DFT results

Task: estimate the SevenNet-l3i5+D3(BJ) (machine-learned potential) result for monoclinic ScCuSTe in C2/m.
Answer: Voigt–Reuss–Hill shear modulus 24.20 GPa, Hill-averaged Young's modulus 63.47 GPa, highest phonon frequency at q = 0 for the cell used in the calculation 291.1 cm⁻¹, polycrystalline Poisson's ratio ν (Hill average) 0.311, longitudinal sound speed in the polycrystalline material 4.055 km/s and transverse sound velocity v_t of the polycrystalline aggregate 2.123 km/s

As measured, SrCO3 (Pnma) has a longitudinal speed of sound of 5.3 km/s (isotropic average from Brillouin elastic constants) and a transverse speed of sound of 2.8 km/s (isotropic average from Brillouin elastic constants). As measured, SrCO3 (strontianite (aragonite type), Pnma) has a shear modulus of 32 GPa (single crystal, 298 K, aggregate from single-crystal stiffnesses, Brillouin spectroscopy).
Q: What does DFT (PBEsol) give for SrCO3 in Ama2?
A: The Voigt–Reuss–Hill shear modulus is 18.27 GPa, the Hill-averaged Young's modulus is 48.36 GPa, the polycrystalline Poisson's ratio ν (Hill average) is 0.324, the longitudinal sound speed in the polycrystalline material is 4.478 km/s and the transverse sound velocity v_t of the polycrystalline aggregate is 2.286 km/s.

Q: What does HSE06+D3(BJ) give for triclinic MgSb2F12 in P-1?
A: The Voigt–Reuss–Hill shear modulus is 15.87 GPa, the Hill-averaged Young's modulus is 37.30 GPa, the highest phonon frequency at q = 0 for the cell used in the calculation is 725.0 cm⁻¹ and the polycrystalline Poisson's ratio ν (Hill average) is 0.175.

Task: estimate the SevenNet-l3i5 (machine-learned potential) result for trigonal LaHfPt2Ge2 in P-3m1.
Answer: Voigt–Reuss–Hill shear modulus 28.43 GPa, Hill-averaged Young's modulus 78.86 GPa, elastic stiffness coefficient c11 199.2 GPa, elastic stiffness coefficient c12 133.1 GPa, elastic stiffness coefficient c13 85.36 GPa and elastic stiffness coefficient c33 116.9 GPa